DFT results

Formula; Space group; System; Theory; Remark; Result; experiment
NiSi2P3; -; film, in (010) orientation,, thickness ≈ 11 Å, indices referred to the ordered cell, Sb substituted for the outermost P; DFT (PBEsol); -; calculated energy band gap 0.00 eV; -
NbN (niobium nitride); I41md; (110) slab, 5.1 Å thick; TPSS; doubtful: it includes the strain energy of another functional's geometry; surface energy σ 2.95 J/m^2; -
In2Ga4PSb5; Pm; Ge atom occupying a Sb lattice site (site 2 of 5), 1 out of 10; DFT (PBE); -; substitution energy 0.42 eV; -
NiNbO4; P2/c; -; r2SCAN meta-GGA; -; magnetization M 0.17 μ_B/atom; -
CdSn5O6; Pm; nanosheet, 2L; PBE+D3(BJ); -; "avg. NN distance r_NN 2.188 Å; vertical height h between the lowest and highest atoms 7.099 Å; mean interlayer d-spacing 4.729 Å"; -
MgCd2SeTe2; P3m1; -; RPBE; -; "calculated widest band gap in the vicinity of the Fermi level 0.686 eV; calculated occupied-unoccupied gap 0.686 eV"; -
rock-salt SnAs; Fm-3m; (110) surface, 12.1 Å film; DFT (PBEsol); -; calculated energy band gap 0.00 eV; -
Sc2InAlGaN5; Cm; -; PBE0; -; calculated energy band gap 3.69 eV; -
IrCuAl4; I422; neutral Ir vacancy, calculated in a cell of 24 atoms; PBE+SOC; -; DOS near E_F (about ±0.4 eV) 0.401 states/eV per atom; -
Si5C; I-4m2; (100) surface, 7.1 Å film, hydrogen-capped; DFT (PBE); -; VBM depth below vacuum 4.00 eV; -
ZrSn3S8; C2/m; -; rev-vdW-DF2; -; volume 23.1 Å³ per atom; -
ThB6 (thorium hexaboride); Pm-3m; -; LDA+SOC; doubtful: the k-mesh, or the interpolation on it, may be too coarse; DOS near E_F (about ±0.4 eV) 0.244 states/eV per atom; -
BiSb3Te6; Pm; -; HSE06 hybrid DFT; -; calculated energy band gap 0.27 eV; BiSb3Te6 (alloy, R-3m): band gap = 0.17 eV (FTIR absorption edge)
Ge2InSbTe5; Cm; -; DFT (PBE); -; volume 32.8 Å³ per atom; -
vacancy-ordered double perovskite Cs2SnBr6; Fm-3m; (111) surface, 6.2 Å film; HSE06@PBE; -; conduction band minimum below the vacuum level 4.18 eV; -
BiF3; Pnma; -; DFT (PBE); -; formation energy -2.45 eV per atom; formation enthalpy = -899.6 kJ/mol, or -2.331 eV/atom (solution calorimetry)